| Compound | Space group | System | experimental value | Functional | Remark | Result |
|---|---|---|---|---|---|---|
| hexagonal CoNi3 | P-6m2, #187 | - | CoNi3 (alloy, Fm-3m): ordered moment = 1.9 μB (for Co, neutron diffuse scattering) | DFT-HSE06 | doubtful: the cells may be in different spin or electronic states, so their differences needn't come from the stated change | electronic DOS in a window of about ±0.2 eV centered on the Fermi energy 0.465 states/eV per atom; spin polarization ratio near the Fermi energy -57.62 %; highest spin moment of any atom 2.123 μB |
| orthorhombic Al4CoIrRh | Amm2, #38 | - | - | DFT-HSE06 | - | electronic DOS in a window of about ±0.4 eV centered on the Fermi energy 0.289 states/eV per atom; isotropic shear modulus μ (Hill approximation) 85.94 GPa; isotropic Young's modulus in the Voigt–Reuss–Hill (VRH) scheme 222.6 GPa; maximum zone-centre vibrational frequency of the computational cell 406.6 cm^-1; mixing enthalpy with respect to Cmmm IrRh2Al4 and Cmmm IrCo2Al4 5.103 meV/atom; Voigt-Reuss-Hill Poisson ratio ν_VRH 0.295 |
| triclinic Al3Br4NiTe4 | P1, #1 | - | - | rev-vdW-DF2 | - | heat of formation -0.68 eV per atom |
| monoclinic CuSTeY | P2_1/c, #14 | (010) surface plane, film thickness 3.7 Å | - | DFT-HSE06 | - | calculated direct band gap 2.637 eV |